Calculated properties

At the DFT-PBEsol level, a La2PtPd2(010) slab [Immm] (13.3 Å thick film) shows a calculated band gap of 0.00 eV.
At the DFT-HSE06 level, Ti3C [Immm] shows a calculated band gap of 0.00 eV.
At the PBEsol+D3(BJ) level, NaCd4P3 [R-3m] (remark: doubtful: the gap is so narrow that the bands may be crossed or inverted) shows a calculated band gap of 0.03 eV. As measured, NaCd4P3 (R-3m) has a band gap of 1.0 eV (nanostructure, diffuse reflectance).
At the HSE03 level, TaPd9InGa [I4/mmm] shows a calculated band gap of 0.00 eV.